First-principles data

crystal & symmetry & system & lab value & functional & remark & result \\
\hline
Cd2SrPAs & P4mm & - & - & r2SCAN meta-GGA & - & calculated widest gap near the Fermi level 1.088 eV; calculated gap between filled and empty levels 1.088 eV \\
FeB-type hafnium monosilicide & - & (100) slab, 10.2 Å thick & - & GGA-PBE & doubtful: the k-mesh, or the interpolation on it, may be too coarse & density of states within about 0.2 eV of the Fermi level 0.502 states/eV per atom \\
Ni4CoSi10 & Immm & point defect v_Ni⁰ (site 1 of 2), 30-atom supercell & - & GGA-PBE & - & mean outward shift of the defect site's first shell of neighbours -0.114 Å; largest shift of a host atom 0.150 Å \\
Bi2Sb4Te9 & P1 & point defect Br_Te (site 3 of 9), on 1 of 18 sublattice sites & - & r²SCAN+D3(BJ) & - & calculated widest gap near the Fermi level 0.257 eV; calculated gap between filled and empty levels 0.000 eV \\
beta-bismuth tetratitanate & - & point defect Pb_Bi, on 1 of 4 sublattice sites & - & r2SCAN meta-GGA & - & largest spin moment on one atom 0.142 μB \\
Ti2HfSi3C6 & Cm & - & - & PET-MAD-S 1.6+D3(BJ) (machine-learned potential) & - & shear modulus (Hill average) 85.53 GPa; Young's modulus (Hill average) 222.8 GPa; highest zone-centre vibration of the computed cell 802.6 cm⁻¹; energy of mixing from HfSiC2 and TiSiC2 in the R3m structure -7.701 meV/atom; Poisson's ratio (Hill average) 0.302; longitudinal speed of sound in a polycrystal 7.799 km/s \\
IrTaSi2 & Pmn21 & (100) slab, 10.3 Å thick & - & GGA-PBE & - & work function 4.48 eV \\
Bi2O2IBr & Pmn21 & - & - & GGA-PBEsol & - & bulk modulus 34 GPa \\
NbMnC2 & P63/mmc & - & - & MACE-MPA-0 (machine-learned potential) & - & bulk modulus 296 GPa \\
CrNaSe2 & R-3m & - & ordered moment = 2.36 μB (for Cr, powder neutron diffraction) & r²SCAN+rVV10 & - & largest spin moment on one atom 2.971 μB \\
chalcopyrite silver indium selenide & I-42d & point defect Se_Ag⁰, 32-atom supercell & - & GGA-PBEsol & - & net spin moment of the cell 1 μB; largest spin moment on one atom 0.337 μB \\
rock-salt ZrN & Fm-3m & (110) surface, 4.8 Å film & - & WC & - & density of states within about 0.2 eV of the Fermi level 0.597 states/eV per atom \\
Co7Fe9 & Pm-3m & - & - & GGA-PBEsol & - & density of states within about 0.4 eV of the Fermi level 0.682 states/eV per atom; spin polarisation near the Fermi level -37.09 %; largest spin moment on one atom 2.726 μB \\
zinc-blende SiGe & F-43m & (110) surface, 11.8 Å film, hydrogen-capped & - & GGA-PBEsol & - & electron affinity 3.57 eV \\
Au2As2P & C2/m & - & - & GGA-PBEsol & - & energy of mixing from Au2P3 and Au2As3 in the C2/m structure 65.59 meV/atom \\
MoTeSe & - & sheet & - & rSCAN & - & work function 4.84 eV \\
Zn8Hg2SeS5Te4 & R3m & - & - & GGA-PBEsol & doubtful: the k-mesh, or the interpolation on it, may be too coarse & density 5.724 g/cm³; mean distance to the nearest neighbour 2.434 Å; lattice constant a 4.100 Å; lattice constant c 100.1 Å; mean distance from Se to its 4 nearest neighbours 2.472 Å; mean distance from S to its 4 nearest neighbours 2.409 Å \\
β-silicon nitride & - & - & volume = 10.39 Å³/atom (200 K, diffraction) & GGA-PBE & - & volume 10.6 Å³/atom \\
AlCrO2Cl2 & Pmm2 & point defect Mn_Cr, on 1 of 4 sublattice sites & - & rev-vdW-DF2 & - & lattice constant a 3.189 Å; lattice constant b 3.736 Å; lattice constant c 7.777 Å; mean distance from the doped site to its 4 nearest neighbours 2.020 Å; change in volume per atom 0.394 % \\
Ga2YN3 & P3m1 & point defect v_Ga⁰ (site 1 of 2), 24-atom supercell & - & GGA-PBE & - & net spin moment of the cell 3 μB; largest spin moment on one atom 0.585 μB \\
iron palladium & R-3m & (11-20) slab, 9.5 Å thick & - & DFT-LDA & - & calculated band gap 0.00 eV \\
CdI2-type magnesium chloride & - & point defect v_Cl⁰, +1% biaxial strain in the (0001) plane, 27-atom supercell & - & rVV10 & - & mean outward shift of the defect site's first shell of neighbours -0.036 Å; largest shift of a host atom 0.051 Å \\
CdZn4Se5 & I-4m2 & (100) surface, 8.2 Å film & - & GGA-PBE & - & surface energy 0.29 J/m2 \\
ScTaNb2Re2 & Imm2 & Zr substituting for Nb, 12.5% Zr & - & GGA-PBE & - & density of states within about 0.4 eV of the Fermi level 0.565 states/eV per atom \\